Calculated properties

GW (G0W0 from r²SCAN) gives Ge2Sn3ZnO6 (No. 99) (at 1 GPa) a calculated bandgap energy of 1.20 eV.
DFT (r2SCAN) gives strontium orthovanadate (No. 166) a lattice parameter along the a axis of 5.618 Å, a unit-cell edge length c of 20.16 Å, a theoretical density of 4.453 g/cm³, an average nearest-neighbor distance of 1.888 Å, a d_min(O–first shell) of 1.698 Å and a longest O–neighbour distance in the first coordination sphere of 1.717 Å. Measurements on Sr3V2O8 (R-3m) find a = 5.62, c = 20.113 Å (powder, 295 K, X-ray diffraction).
DFT (PBEsol) gives AuInGeS4 (No. 82) a ΔEf of -0.32 eV atom⁻¹.
MACE-MPA-0 (machine-learned potential) gives YIn3Ge4O14 (No. 166) a G_Hill of 86.39 GPa, a Young's modulus E in the Hill approximation of 224.8 GPa, an elastic stiffness coefficient c11 of 319.6 GPa, an elastic stiffness coefficient c12 of 127.0 GPa, an elastic stiffness coefficient c13 of 141.3 GPa and an elastic stiffness coefficient c33 of 246.1 GPa.
revTPSS gives SnGeSi3 (No. 12) (remark: doubtful: it includes the strain energy of another functional's geometry) a ΔEf of 0.08 eV atom⁻¹.
hybrid DFT (HSE06) gives ScIr2In (No. 225) an atomic volume of 16.5 Å^3/atom.
BLYP gives La2Mo2Al2C (No. 12) an electronic density of states near the Fermi level (within about 0.2 eV) of 0.768 states/eV per atom.
hybrid DFT (HSE06) predicts that Sc6PtSe2 (P-62m) (on the lattice of Sc6PtTe2) has an electronic density of states near the Fermi level (within about 0.2 eV) of 0.841 states/eV per atom.
DFT (r2SCAN) predicts that Cs3BiBr6 (Fm-3m) has a ΔEf of -1.66 eV atom⁻¹.
DFT (r2SCAN) predicts that LaYFe2CSi2 (No. 8) (uniaxial ε_[010] = +2.4%, ε⊥ = 0) has an electronic density of states near the Fermi level (within about 0.2 eV) of 0.427 states/eV per atom, an E(ε) − E(0) of 7.393 meV atom⁻¹ and an axial stress under uniaxial loading (tensile positive) of 5.821 GPa.
HSE06+D3(BJ) predicts that C31H19N3 (No. 9) has a calculated bandgap energy of 3.11 eV.
rVV10 gives C8H12N4 (No. 2) an atomic volume of 9.2 Å^3/atom. Experiment gives it a volume of 9.86 Å³/atom (183 K, diffraction).